Computed values

Ag3CuS2 (I41/amd) | revPBE | a-axis lattice constant: 9.320 Å | length of lattice vector c: 11.453 Å [measured: a = 8.663, c = 11.743 Å (jalpaite)]
β-K2CrO4 | r²SCANh | atomic volume: 16.4 A^3/atom [measured: volume 16.84 Å³/atom (diffraction)]
C15 CsBi2 | SCAN | atomic volume: 37.9 A^3/atom
Ti2InC MAX phase | BLYP | a-axis lattice constant: 3.191 Å | length of lattice vector c: 14.351 Å [measured: a = 3.13, c = 14.06 Å (MAX phase)]
isoferroplatinum (FePt3) | r²SCAN+D4 | site-resolved spin magnetic moment of Fe: 3.60 Bohr magnetons | site-resolved spin magnetic moment of Pt: 0.16 Bohr magnetons [measured: ordered moment 3.3 μB (for Fe)]
CdI2-type VCl2 (P-3m1) | LAK | computed electronic band gap: 2.78 eV
hcp Er | revPBE+D3 (remark: 4f moments left out) | site-resolved spin magnetic moment of Er: 0.00 Bohr magnetons [measured: ordered moment 9 μB (hcp, for Er, neutron diffraction)]
wurtzite ZnO (P63mc) | revPBE+D3 | atomic volume: 12.1 A^3/atom [measured: volume 11.90 Å³/atom (298 K, diffraction)]